Simulation summary

| crystal | symmetry | system | functional | mean atomic volume [Å^3/atom] | experiment |
|---|---|---|---|---|---|
| monoclinic AgZn₂GaS₄ | C2 | - | DFT-HSE06 | 20.8 | - |
| PbTi2SnO6 | Fm-3m | at 4 GPa | SevenNet-l3i5 (machine-learned potential) | 12.2 | - |
| Ni6Pd2Sn3Sb | Pmm2 | +1% uniaxial strain along [001] | DFT-PBEsol | 15.9 | - |
| orthorhombic AuAg₄ | Immm | - | DFT-PBEsol | 16.7 | - |
| corundum-type Mg₄Ta₂O₉ | - | (112̄0)-plane biaxial strain: +2% | SevenNet-l3i5 (machine-learned potential) | 11.4 | unstrained Mg4Ta2O9 (P-3c1): volume 10.82 Å³/atom (diffraction) |
| Sc6Bi2SbTe3 | C2/m | -3% biaxial strain in the (001) plane | DFT-HSE06 | 25.0 | - |
| MgTe | P42/mnm | -0.5% uniaxial strain along [100] | PET-OMat-S (machine-learned potential) | 36.1 | unstrained MgTe (P63mc): volume 33.00 Å³/atom (diffraction) |
| trigonal Mg₃Hg₃Se₄Te₂ | P3m1 | - | r²SCAN0 | 29.5 | - |
| orthorhombic GaAl₃SbPAs₂ | Amm2 | - | DFT-r2SCAN | 23.7 | - |
| rhombohedral Cd₅Hg₂Se₇ | R3m | - | DFT-r2SCAN | 29.1 | - |
| rhombohedral Al₃Ga₄P₆As | R3m | - | DFT-PBEsol | 20.6 | - |
| tetragonal YScCu₂O₂Se₂ | P4mm | - | DFT-PBEsol | 15.1 | - |
| Cs6TeSO8F2 | F-43m | +3% biaxial strain in the (111) plane | DFT-PBEsol | 25.0 | - |
| monoclinic Mo₃Te₂S₂ | C2/m | - | DFT-PBEsol | 19.2 | - |
| Al4Si2SeS | I-42m | - | DFT-r2SCAN | 22.5 | - |
| tetragonal ordered Sn₀.₁₂₅Ge₀.₁₂₅Si₀.₇₅ | I4̄ | (100)-plane biaxial strain: +1.2% | DFT-r2SCAN | 22.3 | - |
| tetragonal Hf₃FeIr₂ | P4/mmm | (001)-plane biaxial strain: +1.2% | DFT-r2SCAN | 17.0 | - |
| Cu3CS4 | I-42m | - | HISS | 15.4 | - |
| tetragonal LaPbBi₂ | P4/mmm | - | DFT-r2SCAN | 31.2 | - |
| hexagonal HfZr₅S₆ | P6̄2m | - | DFT-r2SCAN | 19.8 | - |
| hexagonal titanium aluminum carbide 312 | P6₃/mmc | - | TM | 12.6 | - |
| orthorhombic SiPdGe | Pnma | - | PET-OMat-S (machine-learned potential) | 17.4 | - |
| rhombohedral Sc₃IrO | R3̄c | - | SevenNet-0 (machine-learned potential) | 15.4 | - |
| orthorhombic hafnium triselenide | Cmcm | (010)-plane biaxial strain: +1% | r²SCAN+D3(BJ) | 24.2 | - |